* ordered CsCl0.25Br0.75 in #65, -1.5% biaxial strain in the (001) plane, other dimensions held: PBE (remark: doubtful) mh* (harmonic average over directions) 1.621 m_0
* In2AlSb3 in #156: MACE-MPA-0 (machine-learned potential) E_f -0.1 eV per atom
* t-ZrO2, +1.2% biaxial strain in the (001) plane: HSE06@PBE calculated direct band gap 5.965 eV [experiment: ZrO2 (tetragonal, P42/nmc): smallest direct gap = 5.87 eV (film, nanostructure, 5 nm layers in Al2O3 nanolaminate, Al2O3 absorption subtracted, optical transmission and reflection)]
* ZnTiH6 in R-3m, at 20 GPa: PBEsol calculated energy gap 0.0 eV
* RbAu3S2 in C2/m, -2.25% uniaxial strain along [010]: PBE atomic volume 29 Å³ per atom
* TiGeSi2N4O2 in #1, +2% uniaxial strain along [010]: HSEsol calculated direct band gap 4.112 eV
* NaBH8O7 in P-1, +1% biaxial strain in the (001) plane: PBE+D3(BJ) lattice parameter a 6.680 Å, b lattice parameter 7.051 Å, length of lattice vector c 7.199 Å, density ρ 1.780 g/cm³, average distance from each atom to its closest neighbor 1.153 Å, distance from hydrogen to the closest atom in its first coordination shell 0.978 Å [experiment: NaBH8O7 (P-1): a = 6.837 Å (single crystal, single-crystal X-ray diffraction, on the paper's own axes); unstrained NaBH8O7 (P-1): density = 1.7 g/cm³]
* Hf2ZrSiO8 in #25, on the lattice of Hf2ZrTiO8: PBE average distance from each atom to its closest neighbor 2.008 Å, mean distance d_avg of the 4 nearest atoms from the Si site 1.950 Å
* VWC2 in #25: r2SCAN density of states N(E) averaged over approximately EF ± 0.2 eV 0.716 states/eV per atom, mean carrier speed at the Fermi energy 2.997 10⁵ m/s
* Ge2BiSbTe5 in Cm, +1.6% biaxial strain in the (001) plane, other dimensions held: PBEsol (remark: doubtful: the gap is so narrow that the bands may be crossed or inverted) calculated direct band gap 0.262 eV
* L12 Ni3Pd: PBE density of states N(E) averaged over approximately EF ± 0.2 eV 1.671 states/eV per atom, spin polarization near EF -80.93 %, GH 82.27 GPa, E_Hill 215.0 GPa, elastic stiffness constant C11 255.7 GPa, elastic stiffness constant C12 150.2 GPa
* bütschliite K2CaC2O6, -1.5% biaxial strain in the (0001) plane, other dimensions held: HSE06@PBE calculated direct band gap 6.266 eV
* WPCl in P-6m2: vdW-DF-cx density of states N(E) averaged over approximately EF ± 0.2 eV 0.656 states/eV per atom
* Ca3Co6NiB2 in #166: PBE total magnetic moment per atom 0.4 Bohr magnetons per atom
* 3C-SiC: MS2 mh* (harmonic average over directions) 0.494 m_0 [experiment: hole mass = 0.45 m_e (3C)]
* AlN in #225, at 6 GPa: PBE calculated energy gap 4.6 eV [experiment: AlN (wurtzite, P63mc) at ambient pressure: band gap = 6.28 eV (300 K)]
* TiP in #187: AM05 density of states N(E) averaged over approximately EF ± 0.4 eV 0.882 states/eV per atom, spin polarization near EF -0.32 %, largest atomic spin magnetic moment 0.356 Bohr magnetons
* Co5Cu in #189, +3.6% uniaxial strain along [1-100]: vdW-DF2 calculated energy gap 0.0 eV
* InCuO in Cmme: PBE lattice parameter a 6.036 Å, b lattice parameter 8.378 Å, length of lattice vector c 4.445 Å, density ρ 5.743 g/cm³, average distance from each atom to its closest neighbor 2.025 Å
* V2SbTe2 in P63/mmc: HSE06 total magnetic moment per atom 0.7 Bohr magnetons per atom
* ordered Hg0.25Zn0.75Se in #8, on the lattice of HgZn3S4: LDA (remark: doubtful: the cells may differ in a second way, such as a distortion that only some of them made, so their differences needn't come from the stated change) calculated direct band gap 0.857 eV
* WRuO4 in #65, -1% biaxial strain in the (010) plane: PBE maximum first-shell bond length around oxygen 2.027 Å, out-of-plane strain ε⊥ for the (010) orientation 0.400 %
* ordered AlP0.5As0.5 in #160: PBE+D3 electron effective mass 0.32 m_0
* ordered Ge0.5Sn0.5TaC in #156: LDA density of states N(E) averaged over approximately EF ± 0.2 eV 0.537 states/eV per atom
* K3PtO2 in #136: MACE-MPA-0 (machine-learned potential) GH 7.06 GPa, E_Hill 19.57 GPa, elastic stiffness constant C11 55.99 GPa, elastic stiffness constant C12 36.72 GPa, elastic stiffness constant C13 14.69 GPa, elastic stiffness constant C33 34.30 GPa
* Pb2TiSnO6 in #25: SevenNet-l3i5 (machine-learned potential) (remark: without LO-TO splitting) top zone-centre optical mode 669 cm^-1
* ordered Si0.5Sn0.5 in #44: r2SCAN+rVV10 (remark: doubtful: it includes the strain energy of another functional's geometry) E_f 0.2 eV per atom
* Cd2FeGeO5 in P4/nmm: PBE+U total magnetic moment per atom 0.4 Bohr magnetons per atom
* RbLaAsCl in #160: PBEsol (remark: doubtful) mh* (harmonic average over directions) 2.296 m_0
* HfTa4C5 in #166, +1% biaxial strain in the (0001) plane: PBEsol lattice parameter a 3.194 Å, length of lattice vector c 38.42 Å, density ρ 14.12 g/cm³, average distance from each atom to its closest neighbor 2.237 Å, distance from carbon to the closest atom in its first coordination shell 2.224 Å, maximum first-shell bond length around carbon 2.286 Å
* rhombohedral Al4C3 in R-3m: HSEsol calculated direct band gap 2.898 eV
* Mo3Fe3N in #227: PBE (remark: not the ground state) density of states N(E) averaged over approximately EF ± 0.4 eV 1.034 states/eV per atom